Ir₂NiSi₆ (space group #164) by HSE06 hybrid DFT -> volume 14.4 Å3/atom
Zr₄PdPt₃Ge₄ (space group #215) by HSE06 hybrid DFT -> lowest optical-branch frequency at the BZ center (negative for an imaginary mode) 105.2 cm⁻¹
cubic diamond (C), uniaxial strain ∥ [111]: -1.2% by DFT (PBEsol) -> total (electronic + ionic) dielectric constant 5.8 [experiment: unstrained C (diamond, Fd-3m): static permittivity 5.5 (298 K)]
Ga₃AlN₃As (space group #6), (001) in-plane biaxial strain of +1.2% by DFT (PBEsol) -> near-Fermi-level density of states (DOS, window half-width ≈ 0.2 eV) 0.057 states/eV per atom, elastic strain energy 3.153 meV per atom, average of the two in-plane principal stresses (tension taken as positive) 3.082 GPa
Cd₂In₂O₅ (space group #160) by r2SCAN meta-GGA -> electron effective mass m* 0.14 m_e
Sr₄SbTe₂Cl (space group #139) by DFT (PBEsol) -> lowest optical-branch frequency at the BZ center (negative for an imaginary mode) 37.36 cm⁻¹
Ba₂MgAl₂As₄ (space group #12) by HSE06 hybrid DFT -> calculated energy gap 0.89 eV
ordered CsMgAuSe₀.₅S₁.₅ (space group #8) by DFT (PBEsol) -> volume 26.9 Å3/atom
2H-SiC, [11-20]–[1-100] shear strain: +3.6% by PET-OMAD-S (machine-learned potential) (remark: without LO-TO splitting) -> highest-frequency Γ mode without LO–TO splitting 842 cm⁻¹ [experiment: unstrained SiC (3C (zinc blende), F-43m): highest zone-centre phonon 797.5 cm⁻¹ (292 K, FTIR reflectance)]
HfMo₄Se₉Te (space group #156) by rVV10 -> elastic tensor component C33 50.44 GPa, elastic tensor component C44 16.07 GPa, VRH Poisson's ratio 0.253
Sr2TeI2 (space group P-3m1), +2% biaxial strain in the (0001) plane, other dimensions held by r2SCAN+D3(BJ) -> lowest optical-branch frequency at the BZ center (negative for an imaginary mode) 43.00 cm⁻¹
ZrSe₂I₂ (space group #12) by rVV10 -> lowest optical-branch frequency at the BZ center (negative for an imaginary mode) 43.07 cm⁻¹